Computed values

Crystal	Symmetry	Case	Method	Remark	Result	measured
gas-phase reaction Hf(CH3O)(MeCp)2(CH3) + C6H5OH → Hf(OC6H5)(CH3O)(MeCp)(CH3) + MeCpH	-	second reactant: a molecular model of a phenolic hydroxyl; surface modeled: an oxidised carbon mask, or a resist; MeCpH: 1-methylcyclopentadiene	PBE0-D3(BJ)//ωB97X-D3(BJ)	not checked against measurements	298 K reaction enthalpy -12.2 kJ/mol	-
Rh(CH₂CHCH₂)₃ on the Al/Rh-terminated (110) surface of RhAl	-	-	rev-vdW-DF2	-	ZPE change on adsorption -0.02 eV; q_Bader(ads) -0.02 e; change in work function due to adsorption of one adsorbate per 1.77 nm² -0.81 eV; top harmonic vibrational frequency of the adsorbed species 3117 1/cm	-
polar orthorhombic (Pca21) ZrO₂ with Sc on 6.25% of the cation sites and compensating vacancies on 1.56% of the O sites	-	(001) film at 0% biaxial strain, one quasi-random Zr30Sc2O63 cell, uniform polarization reversal through the tetragonal structure	LDA	the same calculation in r2SCAN+rVV10 missed its lab check; real films switch at far lower fields	forward-switching intrinsic Ec, from the steepest gradient of the energy–polarization path 8.4 MV/cm; Ec,int from the path's maximum slope, backward direction 7.9 MV/cm	-
a-InGaZnO₄ model prepared by cooling at 270 K/ps	-	In atom (bonded to 6 O; 3.73 Å from the defect) at interstitial H (charge +1; as a hydroxyl; nearest metals Ga at 2.3 Å, Ga at 2.5 Å, In at 3.2 Å, Ga at 3.4 Å and In at 3.5 Å)	LAK on r2SCAN geometries	such values missed their lab check, which had only other elements; a learned potential made the glass; includes a lasting rearrangement of the glass	C_Q(¹¹⁵In) -172 MHz	-
the reaction IrF6* + Si* → IrF5* + SiF* on Ir(111) precovered with 7.8 Si per nm²	-	1.03 nm² cell	rev-vdW-DF2	this method missed its lab check on clean surfaces' barriers; the surface itself rearranges; an adsorbed state may be short-lived; it may split as it lands; only an estimate, as no saddle converged; the top lies below the separated reactants or products	Ea relative to separately adsorbed reactants -0.91 eV	-
hydroxylated hexagonal La2O3(0001), with 10.0 OH per nm²	-	reaction O-H* + Hf(NEtMe)4 → O-Hf(NEtMe)3* + HNEtMe (first ligand exchange), 1.20 nm² cell	rev-vdW-DF2//r2SCAN+rVV10	r2SCAN+rVV10 missed its lab check on barriers; crowded by its periodic images	transition-state energy relative to the adsorbed state 0.25 eV; saddle-point energy relative to the separated reactants -1.26 eV; Ea,rev (from adsorbed products) 1.14 eV	-
AlB2-type NbB2	P6/mmm	-	RPBE	not checked against measurements	λe-ph 0.742; λtr along the a axis 0.710; λtr along the c axis 0.752; ω_log 30.0 meV	electron–phonon coupling constant 0.36 (polycrystal, by McMillan's formula, McMillan formula from calorimetric Tc and Debye temperature)
H-covered Si(110)	-	reaction GeCl4(g) + H* → GeCl3* + HCl(g) (exchange with a surface group; the two bonds swap partners) at a surface Si atom, 1.25 nm² cell	transition-state theory on HSE06-D3(BJ)//r2SCAN+rVV10 with a CCSD(T) cluster correction	not checked against measurements	log10 of the barrier-crossing rate in s⁻¹ per vacant site from the gas phase at 400 °C and 1 Torr -15.3; log10 of the barrier-crossing rate in s⁻¹ per vacant site from the gas phase at 600 °C and 1 Torr -11.1; log10 of the barrier-crossing rate in s⁻¹ per vacant site from the gas phase at 800 °C and 1 Torr -8.5; log10 of the barrier-crossing rate in s⁻¹ per vacant site from the gas phase at 1000 °C and 1 Torr -6.7; lg(k/s⁻¹) for passage over the barrier from the adsorbed state at 400 °C -6.9; lg(k/s⁻¹) for passage over the barrier from the adsorbed state at 600 °C -2.3	-
3C-SiC	-	Rh_Si center, charge +1, no free-carrier scattering, 1e20 defects/cm³	HSE06 (partly with r2SCAN force constants) + T-matrix and Boltzmann transport	the same calculation in r2SCAN missed its lab check on dopants that give free carriers; may not be converged in the phonon mesh; from a small supercell, whose images affect the defect strongly	κ_lat at room temperature with the defects modeled as pure mass disorder 229 W/(m·K)	-
bare (110) face of molybdenum	-	reaction MoO2Cl2 → MoO2Cl* + Cl* at a full inhibitor layer of trimethoxy(propyl)silane (bound by Si(nPr)(OMe)3 → SiC5H13O2* + CH2O* + ½ H2; 2.0 per nm²), less one molecule per cell,, 1.54 nm² cell	rev-vdW-DF2//r2SCAN+rVV10	not checked against measurements	reaction energy before product desorption, relative to the separated reactants -5.07 eV	-
reaction Rh(acac)(cod)(g) + 25/2 H2(g) → Rh(s) + 2 CO(g) + 11 CH4(g)	-	acac: acetylacetonate, cod: 1,5-cyclooctadiene	ωB97M(2) with measured sublimation enthalpies	the same calculation in ωB97M-V missed its lab check	ΔrH(298 K) -8.19 eV	-
gas-phase F⁻ elimination from TiF₃(NH₃)⁻ (a complex of weakly interacting fragments) to form TiF₂(NH₃)	-	-	ωB97M-V//ωB97X-D3(BJ)	not checked against measurements; a ground state's spin is unsure; spin-contaminated	ΔE of dissociation at 0 K 3.04 eV	-
the gas-phase reaction MoO2Cl2 + H2 → MoO2HCl + HCl	-	-	r2SCAN-D4//PBE0-D3(BJ)	not checked against measurements	one-step barrier height in enthalpy at 298 K with respect to the free reactants 144.2 kJ/mol	-
borophosphosilicate glass with three B and two P to 14 Si (modelled as Si28B6P4O75)	-	one H2O molecule	r2SCAN on r2SCAN+rVV10 geometries	not checked against measurements; the glass is a bond-switching model	E_sol (most stable site, vs. free gas, < 0 if bound, median of 5 cells) -0.52 eV	-
bixbyite In₂O₃	-	C_In center, C2-symmetric In site, charge +1, C relaxed off the site, like an interstitial beside a vacancy, no free-carrier scattering, 1e20 defects/cm³	r2SCAN + T-matrix and Boltzmann transport	this method missed its lab check on dopants that give free carriers; rough, as an atom is too loosely held to be harmonic	average phonon-defect scattering rate at 0.5 THz due to the mass difference only 0.012 ns⁻¹; average phonon-defect scattering rate at 1 THz due to the mass difference only 0.18 ns⁻¹; average phonon-defect scattering rate at 1.5 THz due to the mass difference only 0.83 ns⁻¹; average phonon-defect scattering rate at 2 THz due to the mass difference only 2.4 ns⁻¹; average phonon-defect scattering rate at 3 THz due to the mass difference only 11 ns⁻¹; average phonon-defect scattering rate at 4 THz due to the mass difference only 35 ns⁻¹	-
gas-phase dissociative electron attachment e⁻ + SbMe2(SMe) → SbMe2⁻ + SMe	-	-	CCSD(T)//ωB97X-D3(BJ)	not checked against measurements	minimum energy thermochemically required for the reaction at 0 K 1.64 eV	-
the gas-phase reaction MoCl4 → MoCl3 + Cl	-	-	a collision-limit estimate on PBE0-D3(BJ) with Lindemann falloff	not checked against measurements	log10 of the upper-bound rate coefficient in s⁻¹ (300 °C, 100 Pa N₂ buffer gas) -14.2	-
zinc blende Si₀.₅Ge₀.₅	-	Siᵢ center, an ordered alloy, charge -1, spin 1/2, about C1 symmetry, nucleus: Si with 4 Ge at 2.38 to 2.40 Å, 5.17 Å from the atom with the most spin, the lower in isotropic coupling's size of 2 such	DD-PBE0 on HSE06 geometries	the state is in doubt; probably depends on the cell's size; the isotropic part lacks core polarization	²⁹Si isotropic hf coupling (Axx + Ayy + Azz)/3 -41.1 MHz; anisotropic ²⁹Si hyperfine constant b (A∥ = a + 2b) -0.51 MHz	-
F-adsorbed W(110) (θ = 3.5 F/nm², initially adsorbate-free surface)	-	0.85 nm² cell	r2SCAN+rVV10	from a provisional projection	mean ICOHP per F–W bond, added F with 2 W neighbours -2.94 eV; ⟨ICOBI⟩(F–W), added F, CN_W = 2 0.31	-
ferroelectric orthorhombic HfO₂	-	C_O-V_O, charge -1, spin 1/2, on the O site with 3 Hf at a mean 2.10 Å and the O site with 4 Hf at a mean 2.18 Å, about C1 symmetry, nucleus: O with 3 Hf at 2.05 to 2.17 Å, 3.74 Å from the atom with the most spin	PBEsol on HSE06 geometries	this charge is never the stable one; the electron may be partly the host's own	isotropic part of the ¹⁷O hyperfine tensor -7.33 MHz; ¹⁷O dipolar hyperfine coupling T (A∥ = a_iso + 2T) -2.41 MHz; ¹⁷O CQ 1.43 MHz; atomic spin population (Voronoi partitioning) 0.039 electrons	-
gas-phase dissociative ionization e⁻ + c-Si5H10 → H9Si5 (SMILES [SiH]1[SiH2][SiH2][SiH2][SiH2]1) + H⁺ + 2 e⁻	-	parent molecule: cyclopentasilane	r2SCAN-D4//ωB97X-D3(BJ)	not checked against measurements	minimum energy thermochemically required for the reaction at 0 K 17.06 eV	-
Al3 Sc1	Pm3̄m	Al_Sc at the (111) CTB, a mirror twin, relative to its site in the bulk	RPBE on rescaled r2SCAN geometries (VASP)	not checked against measurements	site energy at 0.0 Å from the fault center with 12 Al neighbors -0.106 eV; site energy at 2.3 Å from the fault center with 12 Al neighbors -0.148 eV	-
amorphous InGaZnO_x (In/Ga/Zn molar ratio 1/2/1)	-	In atom (bonded to 6 O; 3.54 Å from the defect) at an O vacancy holding two H (charge 0; as two H on metals; the missing O was bonded to 1 Ga and 3 Zn; nearest metals Zn at 1.7 Å, Zn at 1.9 Å, Zn at 1.9 Å, Ga at 2.4 Å and In at 3.5 Å)	r2SCAN	not checked against measurements; a learned potential made the glass; includes a lasting rearrangement of the glass; with the core hole its sign may differ	In 1s binding energy shift without final-state effects, relative to the In average in the defect-free film -0.94 eV; initial-state In 1s core-level shift (CLS) from the same atom's binding energy in the pristine structure -0.42 eV	-
anatase TiO₂ co-doped with 1 Sc and 1 V on Ti sites per 16 formula units	-	lowest arrangement found, stress-free, space group P1, the ideal anatase cell's axes a ≤ b, single domain at 0 K and fixed strain	LDA	the same calculation in r2SCAN+rVV10 missed its lab check; the cell is polar, so this may be a frozen ferroelectric's response	differential permittivity along a averaged over fields from −1 to +1 MV/cm 54.2; electric-field-induced polarisation at 1 MV/cm along the stiffer of the ±a directions 4.61 μC/cm2; stored energy density at 1 MV/cm along a (stiffer field polarity) 2.28 J/cm³; ΔPa at E = 1 MV/cm (softer polarity) 4.82 μC/cm2; stored energy density at 1 MV/cm along a (softer field polarity) 2.42 J/cm³	-
gas-phase ligand exchange CuCl + SiH3N(CH3)2 → Cu(N(CH3)2) + SiH3Cl	-	-	r2SCAN-D4//ωB97X-D3(BJ)	not checked against measurements	298 K reaction enthalpy 86.2 kJ/mol	-
N in place of O with additional H near the interface of amorphous SiO₂ atop amorphous InGaZnO₄ in model 2	-	1.5 Å into the amorphous InGaZnO4 from interface 1	HSE06	one site in one model; the passivant doesn't stay bonded at the defect; its depth differs with its charge	spin-only total magnetic moment of the supercell, charge state +4 2 μ_B; max. Hirshfeld spin per atom (N, q = +4) 1.00 μ_B	-
a shorted capacitor of monoclinic (P21/c) ZrO2 (001) between Ru(0001) electrodes	-	8 cation planes thick, clamped to the polar phase's lattice, twofold axis a along the polar phase's long axis, hcp Ru strained to fit the film, abrupt single-domain model, planes counted from an interface, mean of both sides	r2SCAN+rVV10	not checked against measurements; the electrode is strained by up to 5.5%	avg. cation Bader charge, cation plane no. 1 2.49 e; avg. cation Bader charge, cation plane no. 2 2.67 e; avg. cation Bader charge, cation plane no. 3 2.67 e; avg. cation Bader charge, cation plane no. 4 2.67 e	-
Se-substituted SnO₂ (P42/mnm, O-site dopant fraction x = 2.08%, N_Se = 1.1×10²¹ cm⁻³)	-	periodic array of neutral dopants, at the undoped r2SCAN lattice, site symmetry m, no spin-orbit coupling	TASK on r2SCAN geometries	not checked against measurements; another form is close in energy, and other methods may prefer it	Ω_cell × rms electron–dopant matrix element Mkk′ for k and k′ 0.65 Å⁻¹ apart at 1.50 eV from the band edge 46 eV Å³	-
Cu2 Li1 Si1	Fm3̄m	r2SCAN structure	HSE06 + Boltzmann transport with a constant mean free path	the same calculation in r2SCAN missed its lab check	apparent carrier concentration from the magnitude of the mean Hall coefficient at 295 K 3.83 ×10²² cm⁻³; Hall-effect mobility at 295 K per nm of carrier mean free path 1.79 cm²/Vs	-
α-quartz SiO₂(0001) with 9.7 OH per nm², all in geminal Si(OH)2 pairs	-	etch step (*O)SiF3 + HF(g) → *OH + SiF4(g) (HF breaking the last Si-O back bond, with a neighbouring group of the surface as the proton's relay; once the site has reacted with 1 HF), 1.44 nm² cell	ωB97M-V//r2SCAN+rVV10 with a CCSD(T) cluster correction	not checked against measurements	initial-state adsorption energy E_ads (negative values indicate binding) -0.48 eV; reaction energy from the separated reactants to the separated products -0.23 eV; E(adsorbed products) − E(separated reactants) -0.62 eV; E_des of the gaseous product 0.39 eV	-
first transition state in the aqueous oxidation of the Si-H bond of SiH(SiH3)2-H (a cluster model of silicon) by ClO⁻	-	3 further explicit waters, etchant at 1 mol/L, multistep oxidation; at this point: Si-O forms	B3LYP-D4/C-PCM	-	length of the Si–H bond to the leaving group 1.543 Å; absolute value of the imaginary frequency 52 1/cm; bond-forming Si–O distance 2.178 Å; angle between the forming bond and the leaving-group bond 176 degrees	-
hydrogen interstitial (H_i) in amorphous In-Ga oxide with In:Ga = 1:1	-	charge -1, as a hydroxyl whose O is bonded to Ga at 1.92 Å, In at 2.17 Å, with the next O 2.43 Å from H	r2SCAN	a learned potential made the glass; this method's wavenumbers just missed their lab check	ν_O-H (harmonic) 3613 1/cm; oxygen–hydrogen bond length 0.974 Å; Bader charge of the hydrogen atom 0.59 e	-